Computed values

At the r2SCAN+rVV10 level, orthorhombic Ag2GeTe2Se (Cmc2_1, no. 36) shows a volume of 28.8 Å³ per atom.
At the DFT (PBEsol) level, orthorhombic Fe5Pt3 (Cmmm, no. 65) shows a bulk modulus of 212 GPa.
At the derived from a search for surface states (r2SCAN) level, orthorhombic InGa2N3 (Cmc2_1, no. 36) (remark: may differ on a face or cut of like energy) shows a share of the crystal's semilocal gap that the face keeps of 88 %.
According to r2SCAN meta-GGA, a dilute Be impurity in rhombohedral ScHf4N5 (R-3m, no. 166) has a heat of solution of Be of 0.11 eV, a heat of solution of Be at saturation of 0.97 eV and a change of volume by one atom of Be of -3.6 Å³.
At the r2SCAN meta-GGA level, the trigonal Ce2(CN2)N2(01-11) surface (P-3m1, no. 164) shows an ionization potential of 4.75 eV.
According to HSE06 with spin-orbit coupling, monoclinic Cs2Bi4Se7 (P2_1/m, no. 11) has an excess of the least direct gap over the band gap by HSE06 with spin-orbit coupling of 0.00 eV and a narrowing of HSE06's band gap by spin-orbit coupling of 0.58 eV.
According to r2SCAN+rVV10, monoclinic C4O2S4 (P2_1/c, no. 14) has a volume of 16.4 Å³ per atom. Measurements on C4O2S4 (P21/c) find a volume of 17.27 Å³/atom (293 K, diffraction).
At the r2SCAN meta-GGA level, the tetragonal MgCdZn2Te4(001) surface (I-42m, no. 121) shows a surface energy of 0.37 J/m².